Computed values

crystal  symmetry  system  functional  remark  calculated energy band gap [eV]  experimental value
TaNbS5  Amm2  at 1.5 GPa  DFT (PBE)  -  0.00  -
trigonal ordered AlTe0.25Se0.5S0.25  P3m1  +1.5% equibiaxial strain in (0001)  PBE0  -  2.29  -
CdI2-type MgBr2  P-3m1  -0.5% biaxial strain in the (0001) plane  HSE06@PBE  -  5.63  unstrained MgBr2 (P-3m1): band gap = 8.2 eV
In3GaP4  P-43m  -  DFT (LDA)  -  0.40  In0.75Ga0.25P (P63mc): band gap = 1.6 eV (nanostructure, 10 K, photoluminescence assigned to band-to-band emission)
InGaSb2  P3m1  -  hybrid DFT (HSE06)  -  0.00  Ga0.5In0.5Sb (alloy, F-43m): band gap = 0.34 eV
hexagonal Ga2Y  P6/mmm  under uniaxial strain of +3% in the [0001] direction  LAK  -  0.00  unstrained Ga2Y (C32, P6/mmm): band gap = 0 eV (a metal, no gap)
orthorhombic Sc2B2SbP3  Fmm2  -  DFT (r2SCAN)  -  0.00  -
orthorhombic NiPtCoFe  Pmmm  -  LDA (VWN)  -  0.00  -
monoclinic W3NbS8  Cm  -  r2SCAN+D3(BJ)  -  0.00  -
monoclinic CuCo2Ru3  Pm  under uniaxial strain of -3% in the [010] direction  DFT (PBE)  -  0.00  -
tetragonal SnMgO2  P4mm  -  DFT (LDA)  -  1.45  -
GeSiO4  P21/c  -  mBJ  -  4.52  -
tetragonal ordered Sn0.1Si0.4Ge0.5  I-4m2  +3% equibiaxial strain in (001)  DFT (PBE)  doubtful: the gap is so narrow that the bands may be crossed or inverted  0.05  -
trigonal Nb2CN  P3m1  under uniaxial strain of +3.6% in the [1-100] direction, other dimensions fixed  optB88-vdW  -  0.00  -
ZnSnO2  P4mm  -  DFT (r2SCAN)  -  1.72  -
LaGaO3  Pm-3m  at 2 GPa  GW (G0W0@PBE)  -  4.59  LaGaO3 (Pnma) at ambient pressure: band gap = 4.4 eV
monoclinic GeSi2  Cm  +1.5% biaxial strain in (001), no Poisson relaxation  HSE06@PBE  -  0.92  -
cubic InLiCs2Cl6  Fm-3m  at 1.5 GPa  HSE03  -  3.96  -
monoclinic ordered Si0.25Ge0.75  Cm  -  HSEsol  -  1.02  -
monoclinic Sn2Pb3S5  C2/m  shear strain of +1.12% between the [100] and [010] directions  hybrid DFT (HSE06)  -  0.39  -
cubic AlLaO3  -  +0.8% equibiaxial strain in (001)  GW (G0W0@PBE)  -  4.67  unstrained AlLaO3 (R-3c): band gap = 5.6 eV (single crystal, optical measurement)
phosgenite-type Pb2CO3Br2  -  at 5 GPa  WC  -  2.63  -
cubic TiSrLiH6  F-43m  -  WC  -  0.00  -
SnGeSi2O8  Pmmm  +2% biaxial strain in the (001) plane  PBE0@PBE  -  4.22  -